Calculated properties

Mn2Ta2O7 [Fd-3m, no. 227], biaxially strained by +1.6% in the (001) plane, cell otherwise fixed
functional: DFT-PBE
remark: not the ground state
mh* (harmonic average over directions): 1.979 mₑ
maximum atom-resolved spin moment: 4.559 μ_B
E(ε) − E(0): 6.292 meV atom⁻¹
mean in-plane stress σ∥ (positive = tensile): 5.277 GPa

BaSrHf2O6 [Pmm2, no. 25]
functional: DFT-PBEsol
V/N: 14.1 Å³ per atom

ZrTi4N5 [R-3m], -0.8% biaxial strain in the (10-10) plane
functional: DFT-PBE
V/N: 10.0 Å³ per atom

GaAlPSb [R3m, no. 160]
functional: DFT-PBE
bulk modulus B: 61 GPa

Be3ZnO4 [Amm2, no. 38], [010] axis strained uniaxially by +0.75%
functional: DFT-PBE
d_max from Zn to its first coordination shell: 1.969 Å
average Poisson strain: -0.160 %

C15 ZrV2 [Fd-3m], -2.4% biaxial strain in the (001) plane
functional: MACE-MPA-0 (machine-learned potential)
remark: without LO-TO splitting
top zone-centre optical mode: 149 cm-1

Sn2GeSe6 [P-31m, no. 162], (0001) in-plane biaxial strain of +1.2%
functional: r2SCAN+D3(BJ)
remark: without LO-TO splitting
top zone-centre optical mode: 262 cm-1

Na2O [Pnma, no. 62], [100] axis strained uniaxially by +3%
functional: DFT-PBE
E(ε) − E(0): 2.837 meV atom⁻¹
axial stress under uniaxial loading (tensile positive): 2.188 GPa

ZnSiO3 [R3m, no. 160]
functional: DFT-PBEsol
calculated energy band gap: 0.00 eV

LiBiCl6 [R-3, no. 148], [0001] axis strained uniaxially by +2%
functional: DFT-PBEsol
calculated smallest valence-to-conduction band gap at the same k-point: 0.807 eV

Sn2ZnO3 [P4/nmm, no. 129]
functional: DFT (LDA)
V/N: 16.5 Å³ per atom

Tl3As5O9 [P31m]
functional: hybrid DFT (HSE06)
calculated smallest valence-to-conduction band gap at the same k-point: 4.230 eV

Al2ScN3 [P3m1, no. 156], [1-100] axis strained uniaxially by +4.5%
functional: DFT (r2SCAN)
remark: without LO-TO splitting
top zone-centre optical mode: 816 cm-1

BiGe2SbSe5 [P3m1, no. 156]
functional: rev-vdW-DF2
V/N: 25.6 Å³ per atom

Li12CrMoN8 [P-4m2, no. 115]
functional: PET-OMat-S (machine-learned potential)
remark: without LO-TO splitting
top zone-centre optical mode: 882 cm-1

CoFe [Pm-3m, no. 221]
functional: DFT-PBEsol
V/N: 10.9 Å³ per atom
observed: volume = 11.66 Å³/atom (diffraction)